At the r²SCAN+D4 level, AlGeTe₃ in P3̄1m, #162 shows a volume per atom of 30.1 Å^3/atom. According to r2SCAN, orthorhombic terbium cobaltite has a compression modulus of 221 GPa. At the r2SCAN level, Y₂N in R3̄m, #166 shows an elongation ratio of the Wulff shape of 1, a flatness of the Wulff construction of 1.146, a surface area fraction of the dominant form on the equilibrium crystal shape of 39 %, a Wulff-averaged surface energy of 1.08 J/m2, a 5 nm particle formation energy of -1.043 eV atom⁻¹ and a Wulff shape sphericity Ψ of 0.92. According to r²SCAN+U, GdBiCr₂O₈ in Imm2, #44 has a net magnetization of 0.42 μ_B/atom. According to r²SCAN+D4, ZrTa₂Se₆ in C2/m, #12 has a density of 7.27 g/cc, a ΔE vs. competing phases of 44 meV/atom and a DOS(EF) of 0.47 per eV per atom. According to r2SCAN, a C interstitial defect in Zr₄InN₂ in Cmcm, #63 has an Eb of one added C atom of -0.91 eV, a ΔV on adding one C atom of 6.1 Å³ and a total magnetic moment of the cell with one extra C atom relative to the pristine cell of 0.00 μ_B. At the r²SCAN+rVV10 level, Sr3Sc4O9 in R3 shows a net magnetization of 0.00 μ_B/atom. According to r2SCAN, the (116) facet of Pd₅Ag₂Sn in I4/mmm, #139 has a γ_surf of 1.39 J/m2. At the HSE06 level, double perovskite Sr₂CaMoO₆ shows a calculated lowest direct bandgap of 3.83 eV. When Sr2CaMoO6 (P21/c) is measured, the optical gap is 2.7 eV (at room temperature, from the onset of optical absorption). According to r2SCAN, Sc₆Ir₂O in P2₁/c, #14 has a volume per atom of 18.6 Å^3/atom. According to r2SCAN, Zr₃₆B₁₈PN₁₈ in Pm, #6 (spin-restricted) has a volume per atom of 12.9 Å^3/atom. At the r²SCAN+rVV10 level, GdHCl₂ in P2₁/m, #11 shows a volume per atom of 20.7 Å^3/atom. At the RPBE level, the (0001) facet of SbSe in P3̄m1, #164 shows a RPBE ΔE_ads(*H) of 1.13 eV. At the r2SCAN level, Tm₆ReO₁₂ in R3̄, #148 (remark: 4f levels left out) shows a calculated E_gap of 0.45 eV. At the r2SCAN level, the (010) surface of Ti3CBi in Cmcm shows a γ_surf of 1.06 J/m2. According to r²SCAN+rVV10, Zr3Bi2Te in Cmcm has a calculated E_gap of 0.00 eV. At the r²SCAN+rVV10 level, Mg4Te3Se in P-4m2 shows a volume per atom of 31.4 Å^3/atom. According to r²SCAN+rVV10, the (202̄1) facet of LaNbGe₃ in P6₃/mmc, #194 has a work function φ of 3.82 eV. According to RPA, on RPBE's structures, the (112) facet of Ca₂Pt₂Sb in Immm, #71 (sites: 2) has a H adsorption energy (RPA) of -0.50 eV, a CO adsorption energy (RPA) of -0.99 eV and an E_ads(H) − E_ads(CO) (RPA) of 0.49 eV. At the r2SCAN level, the (114) surface of W2B3 in Imm2 shows a γ_surf of 2.76 J/m2. At the HSE06 level, Cs₂Mg₃SnP₄ in Ibam, #72 shows a calculated E_gap of 2.19 eV. At the r2SCAN level, Fe₄Si in I4/m, #87 shows a formation enthalpy of -0.12 eV atom⁻¹. According to r²SCAN+rVV10, Sc₆RuBi₂ in P6̄2m, #189 has an elongation ratio of the Wulff shape of 1.25, a flatness of the Wulff construction of 1, a surface area fraction of the dominant form on the equilibrium crystal shape of 34 %, a Wulff-averaged surface energy of 1.21 J/m2, a 5 nm particle formation energy of -0.396 eV atom⁻¹ and a Wulff shape sphericity Ψ of 0.96. At the r²SCAN+rVV10 level, the (202̄3) facet of lutetium in P6₃/mmc, #194 shows a γ_surf of 1.39 J/m2.